First-principles data

Task: estimate the MACE-MPA-0 (machine-learned potential) result for tetragonal MoZr8 in I4/mmm.
Answer: ΔE_f 0.0 eV per atom

Q: What does PET-OMat-S (machine-learned potential) give for Ag4In4Se5S3 in P1 (-2% biaxial strain in the (001) plane)?
A: The mean atomic volume is 27 Å³ per atom.

Q: What does HSE06 give for rhombohedral Ta5C3P2 in R-3m (+1.5% uniaxial strain parallel to [0001])?
A: The N(E) within ~0.2 eV of E_F is 0.215 states/eV per atom.

Q: What does HSE12 give for Lu6O3N2 in C2/m (-1.5% biaxial strain in the (100) plane)?
A: The computed E_gap is 0.0 eV.

Task: estimate the TPSS result for cubic Ni in Fm-3m (-0.75% uniaxial strain parallel to [111]).
Answer: N(E) within ~0.2 eV of E_F 1.523 states/eV per atom, Fermi-surface average of v_F 2.955 10⁵ m/s, spin polarization P close to the Fermi level -78.89 %, maximum spin magnetic moment on a single atom 0.652 Bohr magnetons, ΔE vs. the undeformed cell 0.788 meV/atom and axial stress under uniaxial loading (tensile positive) -2.744 GPa
Measurements on unstrained Ni (Fm-3m) find an ordered moment of 0.62 μB (for Ni, neutron scattering).

Q: What does MACE-MPA-0 (machine-learned potential) give for MoSi2-type PdZr2 in I4/mmm?
A: The mean atomic volume is 20 Å³ per atom.
As measured, PdZr2 (I4/mmm) has a volume of 19.87 Å³/atom (diffraction).

Q: What does GW (G0W0 from r²SCAN) give for rhombohedral BiGaCd2O6 in R3?
A: The computed E_gap is 1.3 eV.

Task: estimate the WC result for rhombohedral KLaSeTe in R3m.
Answer: hole eff. mass (directional harmonic avg.) 0.569 m_e

Q: What does PBEsol give for tetragonal Pt2PuSi2 in P4/nmm (biaxially strained by +1% in the (001) plane) (remark: not the ground state)?
A: The strain along the (001) plane normal is -1.155 %.

Task: estimate the SevenNet-0 (machine-learned potential) result for monoclinic GaAl2Ru6B6 in C2/m (remark: doubtful: it relaxed to a cell whose proportions differ from the given one's by over 8%).
Answer: ΔE_f -0.4 eV per atom

Q: What does PBEsol give for NaBCl4 in Cmcm (remark: doubtful)?
A: The hole eff. mass (directional harmonic avg.) is 2.708 m_e.

Task: estimate the TPSSh result for Ag2CdGeTe3S in Cm (Cm order with 50% unlike pairs) (remark: doubtful: it includes the strain energy of another functional's geometry).
Answer: energy per atom referenced to the P1-ordered phase with 67% unlike pairs 5.037 meV/atom

Task: estimate the PET-OMAD-S (machine-learned potential) result for orthorhombic TiCu2PbS4 in I222 (pressurized to 3 GPa).
Answer: mean atomic volume 19 Å³ per atom

Q: What does BLYP give for PtNi4 in I4/m (+2.4% biaxial strain in the (001) plane)?
A: The N(E) within ~0.2 eV of E_F is 1.508 states/eV per atom, the spin polarization P close to the Fermi level is -74.76 % and the maximum spin magnetic moment on a single atom is 0.646 Bohr magnetons.

Task: estimate the PBEsol+D3(BJ) result for rhombohedral AsSnPS6 in R3 (remark: doubtful: it includes the strain energy of another functional's geometry).
Answer: ΔE_f -0.3 eV per atom

Task: estimate the MACE-MPA-0 (machine-learned potential) result for tetragonal Ag5V2 in I4/mmm (remark: doubtful: it relaxed to a cell whose proportions differ from the given one's by over 8%).
Answer: ΔE_f 0.1 eV per atom

Q: What does SevenNet-l3i5+D3(BJ) (machine-learned potential) give for monoclinic C2H3AuClN in P21/m (remark: without LO-TO splitting)?
A: The highest-frequency Γ mode without LO–TO splitting is 3037 cm⁻¹.

Q: What does r²SCAN+D3(BJ) give for tetragonal CuPN2 in I-42d (biaxially strained by +2.4% in the (001) plane)?
A: The onset of the high-absorption region (α ≥ 10/μm) is 3.484 eV, the reflectivity at 589 nm is 18.65 %, the 589 nm refractive index is 2.520, the imaginary refractive index (589 nm) is 0.000, the 193 nm refractive index is 2.213 and the imaginary refractive index (193 nm) is 0.834.

Q: What does BLYP give for YGeTaO6 in P312?
A: The computed E_gap is 3.4 eV.

Task: estimate the MACE-MPA-0 (machine-learned potential) result for Ca2ZnSb2 in C2/m (-1% biaxial strain in the (010) plane).
Answer: mean atomic volume 27 Å³ per atom

Task: estimate the MS2 result for tetragonal IrCr5 in P4/mmm (remark: doubtful: the run may have ended in a false, metastable or unconverged electronic or spin state).
Answer: N(E) within ~0.2 eV of E_F 0.872 states/eV per atom, spin polarization P close to the Fermi level 13.85 % and maximum spin magnetic moment on a single atom 1.336 Bohr magnetons

Q: What does PBEsol give for tetragonal Ga2Ir4Sr4SiGe in I4mm (+1.2% uniaxial strain parallel to [100])?
A: The N(E) within ~0.4 eV of E_F is 0.474 states/eV per atom, the ΔE vs. the undeformed cell is 1.479 meV/atom and the axial stress under uniaxial loading (tensile positive) is 1.785 GPa.

Q: What does r²SCAN-L give for rhombohedral Ag3IrSr4 in R-3m?
A: The ΔE_f is -0.2 eV per atom.

Q: What does PBEsol give for rhombohedral Lu2GeSe in R-3m?
A: The N(E) within ~0.2 eV of E_F is 0.220 states/eV per atom, the Fermi-surface average of v_F is 5.434 10⁵ m/s, the G_H is 47.07 GPa, the isotropic Young's modulus in the Voigt–Reuss–Hill (VRH) scheme is 116.6 GPa, the second-order elastic constant C11 is 128.3 GPa and the second-order elastic constant C12 is 42.11 GPa.

Q: What does PET-OMat-S (machine-learned potential) give for tetragonal NbW6Ta in P4/mmm?
A: The second-order elastic constant C44 is 98.19 GPa, the ν (Hill average) is 0.322, the polycrystalline longitudinal sound velocity is 4.875 km/s, the v_t (polycrystal) is 2.497 km/s and the Debye temperature Θ_D from the average sound velocity is 326.4 K.

Task: estimate the MS-B86bl result for rhombohedral CuCo3TiTa in R3m (+2.4% uniaxial strain parallel to [0001]).
Answer: N(E) within ~0.2 eV of E_F 1.173 states/eV per atom

Q: What does PBEsol give for RbY2TlSe4 in P-6m2?
A: The Debye temperature Θ_D from the average sound velocity is 221.8 K.

Q: What does EAM (force field) give for orthorhombic Ni6PtFe5 in Immm?
A: The compression modulus is 158 GPa.

Q: What does r2SCAN give for monoclinic GaInAl4P4As2 in Cm (+1.5% uniaxial strain parallel to [001])?
A: The lattice constant a is 20.62 Å, the unit cell dimension b is 3.945 Å, the lattice constant c is 6.971 Å, the ρ is 3.529 g/cm^3, the average nearest-neighbor distance is 2.396 Å and the d_min(Al–first shell) is 2.355 Å.

Task: estimate the r2SCAN result for monoclinic ZnMgGeO4 in Cm.
Answer: onset of the high-absorption region (α ≥ 10/μm) 4.541 eV, reflectivity at 589 nm 9.794 %, 589 nm refractive index 1.911, imaginary refractive index (589 nm) 0.000, 193 nm refractive index 2.071 and imaginary refractive index (193 nm) 0.467

Q: What does r²SCAN+D3(BJ) give for orthorhombic S in Cmcm (pressurized to 4.5 GPa)?
A: The mean atomic volume is 20 Å³ per atom.
As measured, S (Fddd) at ambient pressure has a volume of 25.52 Å³/atom (diffraction).

Task: estimate the PBEsol result for tetragonal Os2ScGe2 in I4/mmm.
Answer: lowest zone-centre optic mode frequency (negative when imaginary) 74.95 cm⁻¹